DFT-r2SCAN gives a (110) film of AlSb (about 9 Å thick, with As for the outermost Sb) an electron affinity (EA) of 4.1 eV. AM05 gives AlGa3As4 in Pm-3m a near-Fermi-level density of states (DOS, window half-width ≈ 0.4 eV) of 0.500 states/eV per atom. DFT (LDA) predicts that ZnGePAs in R3m has a near-Fermi-level density of states (DOS, window half-width ≈ 0.4 eV) of 0.237 states/eV per atom. DFT-PBEsol predicts that the (1 0 0) face of AlB<sub>2</sub>N<sub>2</sub>P in Imm2 (4.0 Å film) has a near-Fermi-level density of states (DOS, window half-width ≈ 0.2 eV) of 0.229 states/eV per atom. rSCAN gives the (11-20) face of AlGaN<sub>2</sub> in R3m (7.9 Å film) an electron affinity (EA) of 3.7 eV. DFT-HSE06 gives the (1 1 0) face of zinc-blende cadmium telluride in F-43m (9.3 Å film) a theoretical minimum direct band gap of 2.122 eV. In the lab, bulk CdTe (F-43m) shows a band gap of 1.45 eV (bulk). PET-OMat-S (machine-learned potential) predicts that ZnCuNi<sub>2</sub> in Fm-3m has a formation enthalpy of -0.1 eV/atom. MACE-MPA-0 (machine-learned potential) gives zinc-blende InP in F-43m a Voigt–Reuss–Hill shear modulus of 28.54 GPa, a Hill Young's modulus E<sub>H</sub> of 75.22 GPa, an elastic stiffness coefficient c<sub>11</sub> of 92.91 GPa, an elastic stiffness coefficient c<sub>12</sub> of 56.73 GPa, an elastic stiffness coefficient c<sub>44</sub> of 38.74 GPa and a Poisson's ratio (Hill) of 0.318. Measurements on it find a shear modulus of 36.5 GPa (zincblende, isotropic polycrystal average), a Young's modulus of 93.8 GPa (zincblende, isotropic polycrystal average), a C11 of 101.1 GPa (298 K), a C12 of 56.1 GPa (zincblende, 300 K), a C44 of 46 GPa (single crystal, 298 K) and a Poisson's ratio of 0.37 (zincblende, single crystal, 300 K, stress and strain within (111) plane, derived from measured elastic constants, ultrasound velocity). DFT-PBEsol gives SnGeSi10 in Pm a Voigt–Reuss–Hill shear modulus of 55.24 GPa, a Hill Young's modulus E<sub>H</sub> of 136.3 GPa, a frequency of the highest optical mode at Γ in the computed cell of 498.0 cm-1, an energy of mixing ΔE<sub>mix</sub> (reference states: GeSi<sub>5</sub> and SnSi<sub>5</sub>, both in space group P21/m) of 4.067 meV per atom, a Poisson's ratio (Hill) of 0.234 and a Vickers hardness H<sub>V</sub> from an empirical formula of 8.341 GPa. SCAN predicts that oxygen-site nitrogen (3-fold site) in Al<sub>3</sub>InO<sub>6</sub> in R3 (16.7% N) has a net spin magnetisation per cell of 1 μ_B and a maximum atom-resolved spin moment of 0.295 μ_B. DFT-r2SCAN gives a sheet of TiSnSe4 in P2/m (1 layer) a work function φ of 5.8 eV. DFT-r2SCAN predicts that GeSSe in P2/m (remark: doubtful: the gap is so narrow that the bands may be crossed or inverted) has a theoretical minimum direct band gap of 0.331 eV. LAK gives the (0 1 0) face of zirconium titanate in P2<sub>1</sub>2<sub>1</sub>2 (10.3 Å film) a theoretical electronic band gap of 3.3 eV. When bulk ZrTiO4 (alloy, Pbcn) is measured, the band gap is 3.65 eV (diffuse reflectance at room temperature). DFT-PBE predicts that aluminum-site gallium in manganese aluminate in I4<sub>1</sub>/amd (1 in 8) has a cell parameter a of 5.865 angstrom, a lattice constant c of 8.293 angstrom, an average bond length at the dopant site (6 nearest neighbors) of 2.018 angstrom and a relative change in volume per atom of 1.227 %. r²SCANh predicts that AlGaPSb in P3m1 has a theoretical HOMO-LUMO energy gap ΔE<sub>HL</sub> of 0.130 eV. PBE+D3(BJ) gives a two-dimensional crystal of 3R-niobium disulfide (1 layer) a formation enthalpy of -1.1 eV/atom. optB88-vdW gives Ti substituting for Nb in NbPt2Si3 in Pmc21 (1 in 4) (remark: doubtful: it includes the strain energy of another functional's geometry) a substitution energy E<sub>sub</sub> of 0.1 eV. revPBE predicts that Sn substituting for P in MoPO5 in P4/n (1 out of 4) (remark: doubtful: it includes the strain energy of another functional's geometry) has a substitution energy E<sub>sub</sub> of 3.4 eV. DFT (LDA) predicts that the (1 0 0) face of NiCoFe in I4mm (6.2 Å film) (remark: doubtful: it includes the strain energy of another functional's geometry) has a surface energy σ of 3.2 J/m². PBE+D3(BJ) predicts that a sheet of 2H-SnS2 in P-3m1 (1 layer) has a cleavage energy E<sub>cl</sub> of 0.3 J/m². DFT-PBEsol gives a (0001)-cut slab of zinc (about 7 Å thick, with Ga for the outermost Zn) a theoretical electronic band gap of 0.0 eV. DFT-PBEsol gives NiFe in R-3m a magnetic moment of 1.6 μB per atom. Measurements on Fe0.5Ni0.5 (alloy, Fm-3m) find a saturation moment per atom of 1.65 μB (magnetisation). DFT-PBEsol predicts that a neutral gallium monovacancy in Al<sub>5</sub>GaAs<sub>6</sub> in P3m1 (48-atom cell) (remark: doubtful: the moment doesn't fit the electron count, so bands are partly filled on this k-mesh) has a net spin magnetisation per cell of 0.778 μ_B and a maximum atom-resolved spin moment of 0.177 μ_B. PW91 gives the (110) surface of B2 ScAg in Pm-3m (12.0 Å film) a near-Fermi-level density of states (DOS, window half-width ≈ 0.2 eV) of 1.006 states/eV per atom. DFT-r2SCAN predicts that In2PAs in R-3m has a formation enthalpy of -0.1 eV/atom. PET-OMat-S (machine-learned potential) gives a neutral Hf vacancy (next to 2 C and 4 N) in Hf4CN3 in Pm-3m (32-atom cell, from the pure elements) a formation energy of 3.5 eV. optB88-vdW predicts that the (11-20) face of niobium monosulfide in P-6m2 (9.8 Å film) has a work function φ of 4.4 eV. PW91 predicts that the (11-20) surface of Ga2S3 in R-3c (9.3 Å film) (remark: doubtful: it includes the strain energy of another functional's geometry) has a surface energy σ of 0.4 J/m². DFT-r2SCAN gives Zr<sub>2</sub>CuSb<sub>3</sub> in P-4m2 a near-Fermi-level density of states (DOS, window half-width ≈ 0.4 eV) of 0.506 states/eV per atom. PW91 gives NiMn<sub>2</sub>Si in I-4m2 (remark: doubtful) a magnetic moment of 0.1 μB per atom. DFT-PBE predicts that the (1 1 0) face of PtLi<sub>2</sub>Sb in F-43m (6.7 Å film) has an average distance from each atom to its closest neighbor of 2.627 angstrom, a height difference between the highest and lowest nuclei in the film of 4.768 angstrom and a shortest interatomic distance d<sub>min</sub> of 2.511 angstrom. MACE-MPA-0 (machine-learned potential) gives the (110) surface of monoclinic Nb6C5 in C2/m (13.5 Å film) a surface energy σ of 2.3 J/m².